[r²SCAN+rVV10] In4GaBi2 [Cmmm]: volume = 27.6 Å³ per atom
[DFT (r2SCAN)] ZnSiO3 [Ibam]: volume = 12.4 Å³ per atom; vs lab value: ZnSiO3 (C2/c): volume 11.05 Å³/atom (diffraction)
[r²SCAN+U] CsMn(CO3)2 [P-1]: volume = 14.1 Å³ per atom
[DFT (r2SCAN)] ScMnGe [Pnma]: volume = 17.4 Å³ per atom
[DFT (r2SCAN)] LaScGa4 [P6/mmm]: volume = 20.3 Å³ per atom
[r²SCAN+U+rVV10] Ba2MnCl6 [P2_1/c]: volume = 27.6 Å³ per atom
[r²SCAN+U] ZnMnF5 [C2/c]: volume = 12.6 Å³ per atom
[DFT (r2SCAN)] Ti12InGa3 [Pmmm]: volume = 16.7 Å³ per atom
[r²SCAN+rVV10] C2H12FFeN6O8S2 [C2/c]: volume = 9.3 Å³ per atom; vs lab value: volume 9.69 Å³/atom (293 K, diffraction)
[DFT (r2SCAN)] CoPt3Sb8 [R-3]: volume = 22.2 Å³ per atom
[r²SCAN+U+rVV10] Na2CuHgBr6 [P1]: volume = 28.0 Å³ per atom
[r²SCAN+rVV10] Rb3Bi2As [C2/c]: volume = 41.3 Å³ per atom
[DFT (r2SCAN)] Li2AgCuS2 [Ibam]: volume = 16.9 Å³ per atom
[DFT (r2SCAN)] CoRh3Pt2 [C2/m]: volume = 14.0 Å³ per atom
[DFT (r2SCAN)] Sc4Pd2AgZn [R-3m]: volume = 18.5 Å³ per atom
[DFT (r2SCAN)] Li4TiOsO6 [C2]: volume = 8.9 Å³ per atom
[DFT (r2SCAN)] MnFe8 [I4/mmm]: volume = 11.9 Å³ per atom
[DFT (r2SCAN)] Ta4Rh [I4/m]: volume = 17.1 Å³ per atom
[r²SCAN+rVV10] Rb2Cu2Cl5 [Ima2]: volume = 25.9 Å³ per atom
[DFT (r2SCAN)] V5Mn [Imma]: volume = 13.0 Å³ per atom
[DFT (r2SCAN)] LaH(CN2) [P2_1/m]: volume = 13.1 Å³ per atom
[DFT (r2SCAN)] Hf2MnZn [P4/mmm]: volume = 16.8 Å³ per atom
[DFT (r2SCAN)] KCaHF2 [P4/mmm]: volume = 17.3 Å³ per atom
[DFT (r2SCAN)] Hf6NiRu5 [Immm]: volume = 16.8 Å³ per atom
[DFT (r2SCAN)] Au4InSn12 [Im-3]: volume = 26.4 Å³ per atom
[r²SCAN+rVV10] Pb4SeS3 [Cmmm]: volume = 26.9 Å³ per atom
[r²SCAN+rVV10] C3H7NO5 [P21/c]: volume = 8.1 Å³ per atom; vs lab value: volume 8.75 Å³/atom (295 K, diffraction)
[r²SCAN+U] TlCuGaF6 [C2]: volume = 16.1 Å³ per atom
[r²SCAN+rVV10] C11H7Cl2NS [P21]: volume = 11.6 Å³ per atom; vs lab value: volume 12.53 Å³/atom (294 K, diffraction)
[DFT (r2SCAN)] Mo4GaGeC2 [P-6m2]: volume = 13.3 Å³ per atom
[DFT (r2SCAN)] Ca6Mg5Al2Si11O36 [P1]: volume = 10.9 Å³ per atom
[DFT (r2SCAN)] Ac4AuO7 [C2/m]: volume = 17.4 Å³ per atom